Sr3LaNb3O12 (R3, rhombohedral) / r2SCAN meta-GGA / volume per atom 13.3 A^3/atom
Ca4Bi2O (I4/mmm) / r2SCAN meta-GGA / volume per atom 26.4 A^3/atom
MoOsBe4 (F-43m, cubic) / r2SCAN meta-GGA / volume per atom 9.9 A^3/atom
Hf8Ti8Pd48O (P3m1, trigonal), ISPIN = 1 / r2SCAN meta-GGA / volume per atom 15.3 A^3/atom
MgPtAl2 (Cmcm, orthorhombic) / r2SCAN meta-GGA / volume per atom 17.1 A^3/atom
TaRuSi (Ima2, orthorhombic) / r2SCAN meta-GGA / volume per atom 14.5 A^3/atom
Sc2MnFe3 (R-3m) / r2SCAN meta-GGA / volume per atom 14.9 A^3/atom
zinc-blende InP (F-43m), no spin / r2SCAN meta-GGA / volume per atom 25.8 A^3/atom; vs experimental value: InP (F-43m): volume 25.03 Å³/atom (diffraction)
Bi2Sb2S3 (R-3m, rhombohedral) / r2SCAN+D4 / volume per atom 28.0 A^3/atom
ErInTe2 (R-3m) / r2SCAN meta-GGA / volume per atom 33.5 A^3/atom
CaCu2O4 (I41/a, tetragonal) / r2SCAN meta-GGA / volume per atom 10.9 A^3/atom
CuMg2GaS4 (Pmn21, orthorhombic) / r2SCAN meta-GGA / volume per atom 20.6 A^3/atom
YTh3As4 (Pm-3m) / r2SCAN meta-GGA / volume per atom 26.7 A^3/atom
Zr3AlO (Cmcm) / r2SCAN+rVV10 / volume per atom 17.1 A^3/atom
PbSnTeSe (R3m) / HSE06+D3 / volume per atom 29.1 A^3/atom
rocksalt SnTe (Fm-3m, cubic) / r2SCAN+rVV10 / volume per atom 31.7 A^3/atom; vs experimental value: volume 31.11 Å³/atom (diffraction)
Fe2Ir (Cmcm, orthorhombic) / r2SCAN meta-GGA / volume per atom 13.0 A^3/atom
CaZrAs2 (R-3m, rhombohedral) / r2SCAN meta-GGA / volume per atom 23.1 A^3/atom
Ba3CaNb2O9 (P-3m1, trigonal) / r2SCAN meta-GGA / volume per atom 14.7 A^3/atom
MoO2Br2 (Cc, monoclinic) / r2SCAN+D4 / volume per atom 22.7 A^3/atom
Pd3CuZn4 (P4/mmm, tetragonal) / r2SCAN meta-GGA / volume per atom 13.6 A^3/atom
SrCaSn (Pnma) / HSE06 hybrid DFT / volume per atom 35.3 A^3/atom; vs experimental value: volume 35.12 Å³/atom (diffraction)
MnGe2Se4 (C2/m) / r2SCAN+rVV10 / volume per atom 25.7 A^3/atom
Heusler Fe2TiSi / r2SCAN+rVV10 / volume per atom 11.2 A^3/atom
Sc7InAl24N32 (Cmm2, orthorhombic) / r2SCANh / volume per atom 11.4 A^3/atom
Al2GeO5 (Cmcm) / HSE06 hybrid DFT / volume per atom 9.8 A^3/atom
Bi2Sn3Se6 (R-3m) / r2SCAN meta-GGA / volume per atom 28.7 A^3/atom
NaCl-type NdSb / r2SCAN meta-GGA / volume per atom 32.8 A^3/atom; vs experimental value: volume 31.82 Å³/atom (diffraction)
Ti6InBi (Amm2, orthorhombic) / r2SCAN meta-GGA / volume per atom 18.5 A^3/atom
ordered Ba0.5Sr0.5O (R-3m, rhombohedral) / r2SCANh / volume per atom 19.1 A^3/atom
Ba3As4 (Fdd2) / r2SCAN+rVV10 / volume per atom 32.7 A^3/atom
TlCuHfSe3 (Cmcm, orthorhombic) / r2SCANh / volume per atom 23.9 A^3/atom